SrZnV₂O₇ in #14 was studied in DFT (r2SCAN), where its mean on site force constant (Sr) equals 104 N/m, its mean on site force constant (Zn) equals 145 N/m, its mean on site force constant (V) equals 783 N/m and its mean on site force constant (O) equals 247 N/m. Cu₂ZnSiTe₂Se₂ in #42 was studied in DFT (r2SCAN), where its mean on site force constant (Cu) equals 69 N/m, its mean on site force constant (Zn) equals 77 N/m, its mean on site force constant (Si) equals 187 N/m, its mean on site force constant (Te) equals 144 N/m and its mean on site force constant (Se) equals 131 N/m. Negative charge carriers (e⁻) in Ti(TeO₃)₂ in #14 was studied in HSE06 + spin-orbit coupling, where its Seebeck coefficient at 900 K (doping 1e+18 per cm³) equals -721 μV/K, its Seebeck coefficient at 900 K (doping 1e+19 per cm³) equals -524 μV/K, its Seebeck coefficient at 900 K (doping 1e+20 per cm³) equals -331 μV/K and its Seebeck coefficient at 900 K (doping 1e+21 per cm³) equals -164 μV/K. Within DFT (r2SCAN), barium tungstate-II (300 K) is found to have a median free path (heat carriers) of 8.3 nm, a median speed (heat carriers) of 1.7 km/s and a median lifetime (heat carriers) of 4.3 ps. Within DFT (r2SCAN), ordered Sr₀.₅Ca₀.₅N in #12 (remark: without LO-TO splitting) is found to have a highest zone-center phonon of 1498 cm-1. Within DFT (r2SCAN), SrTiO3 in P21/m is found to have an electronic permittivity of 3.35, an ionic permittivity of 6.54, a refractive index of 1.83, a birefringence of 0.068, a reflectance below the gap of 0.086 and an electronic polarisability of 8.57 Å³ per formula unit. Experiment gives SrTiO3 (cubic perovskite, Pm-3m) an electronic permittivity of 5.1 (single crystal, ellipsometry). Experiment gives SrTiO3 (cubic, Pm-3m) a refractive index of 2.41 (mean index). Experiment gives SrTiO3 (phase not stated) a size of the birefringence of 0.001 (single crystal, 99% 18O-substituted, ferroelectric, approximate low-temperature maximum, zero field, rotating analyzer). half-Heusler LiCdAs in #216 was studied in DFT (r2SCAN), where its volume equals 21 Å³/atom. Sr₃CaSn₄O₁₂ in #6 (600 K) was studied in DFT (r2SCAN), where its cubic forces at classical thermal displacements percent of harmonic equals 21, its four phonon percent of heat carrying phonons scattering equals 17 and its tunnelling percent of conductivity equals 30.